First-principles data

[GW (G0W0 from PBE)] KRbSn2O3 (R-3m): calculated band gap = 2.04 eV
[PET-OMat-S+D3(BJ) (machine-learned potential)] ordered H2Mg0.5Zn0.5O2 (C2/m, monoclinic), Sb incorporated on the Mg sublattice (Sb_Mg), 1 in 4: substitution energy = 5.97 eV
[PBE] (1 0 0)-oriented ordered RuSbTe0.5S0.5 surface (P2_1, monoclinic), 11.9 Å film: mean distance to the nearest neighbour = 2.482 Å, distance between the film's outermost nuclei = 10.24 Å, shortest distance between two atoms = 2.258 Å
[PBEsol] Hf2Au (I4/mmm), (001) surface, 17.3 Å film: work function = 4.13 eV
[PBEsol] Ti2AgZn intermetallic (P4/mmm, tetragonal), (1 1 0) surface, 8.0 Å film: density of states within about 0.2 eV of the Fermi level = 1.019 states/eV per atom, spin polarisation near the Fermi level = 4.06 %, largest spin moment on one atom = 1.002 μB
[LDA] ordered CdS0.25Te0.25Se0.5 (Pm, monoclinic): formation energy = -0.51 eV per atom
[PET-OMat-S (machine-learned potential)] FeCoNi intermetallic (Imm2, orthorhombic): shear modulus (Hill average) = 109.4 GPa, Young's modulus (Hill average) = 205.6 GPa; vs experiment: FeCoNi (alloy, Fm-3m): shear modulus = 65 GPa (isotropic average from single-crystal sound velocities); FeCoNi (Fm-3m): Young's modulus = 162 GPa (polycrystal)
[PBEsol] Ba2SeSO6 (Pm, monoclinic): volume = 16.5 Å³ per atom